First-principles data

PBEsol predicts that rhombohedral MgZnO2 (R-3m) ((0001) plane strained biaxially by +2.4%) has an atomic volume of 9.9 Å3/atom.
LDA predicts that cubic bismuth (Im-3m) has a density of states within about 0.2 eV of the Fermi energy of 0.631 states/eV per atom and a Fermi velocity averaged over the Fermi surface of 13.99 10⁵ m/s.
LDA predicts that rhombohedral GeSi3 (R3m) (under 1 GPa) has a minimum optical phonon frequency ω_min at the Γ point (imaginary modes negative) of 93.03 1/cm.
r2SCAN predicts that orthorhombic InGaAs2 (Pmn21) has an atomic volume of 25.5 Å3/atom.
vdW-DF-cx predicts that rhombohedral Li2SnWO6 (R3) has a hole effective mass m_h* harmonically averaged over directions of 2.829 mₑ.
r2SCAN gives Si2GeO6 (C222) a unit-cell parameter a of 5.120 Å, a lattice parameter b of 9.024 Å, a lattice constant c of 5.658 Å, a ρ_calc of 2.856 g/cm3, an average nearest-neighbor distance of 1.623 Å and a minimum first-shell distance around Si of 1.607 Å.
GFN1-xTB (tight binding) predicts that monoclinic Al6P5As (Cm) has a minimum optical phonon frequency ω_min at the Γ point (imaginary modes negative) of 26.02 1/cm.
LDA predicts that tetragonal Ba3Sc2O5F2 (I4/mmm) (remark: doubtful: it includes the strain energy of another functional's geometry) has an enthalpy of formation of -3.75 eV per atom.
PBE0@PBE predicts that rhombohedral Cd2SeTe (R3m) ((0001) in-plane biaxial strain of +3%, no out-of-plane cell relaxation) has a computed E_g^dir of 1.500 eV.
LDA gives a sheet of Ge4SSeTe2 (+3% biaxial strain in its plane) an electron affinity (EA) of 4.14 eV.
PBE+D3(BJ) gives trigonal TiW2MoS8 (P3m1) (uniaxial strain ε = -3% along [11-20]) an average transverse strain of 0.551 %.
GLLB-SC predicts that tetragonal Pb2ZrSnO6 (P4mm) (uniaxial strain ε = -3.6% along [001]) has a hole effective mass m_h* harmonically averaged over directions of 0.741 mₑ.
PET-OMat-S+D3(BJ) (machine-learned potential) predicts that rhombohedral BiVC2 (R3m) (remark: doubtful: the cell is unstable against strain in DFT) has an elastic stiffness constant C44 of 38.97 GPa and a Hill-averaged Poisson ratio of 0.298.
PBE gives hexagonal NbFe6Ge6 (P6/mmm) (↑↓↑↓ spin stacking of (0001) planes) a total magnetic moment per atom of 0.00 μB/atom.
revPBE gives a sheet of gallium selenide (in-plane ε_xx = ε_yy = -2%) an electron affinity (EA) of 3.19 eV.
PBE+D4 gives tetragonal MgZn3O4 (I-42m) (remark: doubtful: it includes the strain energy of another functional's geometry) an enthalpy of formation of -1.77 eV per atom.
non-SCC DFTB (tight binding) predicts that α-cristobalite silica has a ΔE relative to P1 of -24.94 meV per atom.
PBE predicts that Heusler Co2MnGa has an atomic volume of 11.7 Å3/atom.
PBEsol gives monoclinic ScGaSi2O7 (C2) an atomic volume of 10.9 Å3/atom.
r2SCAN predicts that VCoSi (F-43m) has an enthalpy of formation of -0.54 eV per atom.
PBEsol predicts that alumotantite (aluminum tantalate) (uniaxial strain ε = +2% along [010]) has a computed energy gap of 3.24 eV.
r2SCAN predicts that trigonal Ag2CuAl (P3m1) (under 2.5 GPa) has an atomic volume of 15.0 Å3/atom.
PBEsol predicts that Co3PdSi4 (R3) (-2% biaxial strain in the (10-10) plane) has a lattice constant c of 7.717 Å, a ρ_calc of 7.377 g/cm3, an average nearest-neighbor distance of 2.313 Å, a minimum first-shell distance around Si of 2.293 Å, a maximum first-shell Si–neighbour separation r_max of 2.915 Å and a relative change in the (10-10) interplanar spacing of 1.976 %.
HSEsol predicts that tetragonal Ba2HgFeS4 (P4/mmm) ((110) plane strained biaxially by -0.5%) has a computed energy gap of 0.00 eV.
PBEsol predicts that Na3Bi2 (C2/c) (-1.2% uniaxial strain along [100]) (remark: doubtful) has a density of states within about 0.2 eV of the Fermi energy of 0.293 states/eV per atom.
PET-OMAD-S (machine-learned potential) gives fluorite-type cobalt disilicide (Fm-3m) (uniaxial strain ε = +0.5% along [111]) (remark: without LO-TO splitting) an ω_max(Γ) of 339 1/cm.
LDA gives tetragonal Cs2BrI (P4/mmm) ((001) plane strained biaxially by -1%) a computed energy gap of 3.31 eV.
PBE gives In2Ga3N5 (R3m) a computed energy gap of 0.22 eV. Experimentally, In2Ga3N5 (alloy, P63mc) has a band gap of 2.05 eV (film, optical transmission).
HSE06 predicts that SrCaSn2O6 (P4/mmm) has a computed E_g^dir of 4.207 eV.
PBE gives tetragonal HfSnO4 (P-4m2) an atomic volume of 11.6 Å3/atom.
PBE gives TaVO5 (P4/nmm) an enthalpy of formation of -2.61 eV per atom.
PBE gives orthorhombic VNbS4 (Cmmm) ((001) plane strained biaxially by +3%) a density of states within about 0.2 eV of the Fermi energy of 0.687 states/eV per atom, a DOS spin polarization near E_F of 29.56 %, a maximum spin magnetic moment on a single atom of 0.996 μ_B, an E_strained − E_unstrained of 18.91 meV per atom and an average in-plane normal stress (+ tensile, − compressive) of 5.110 GPa.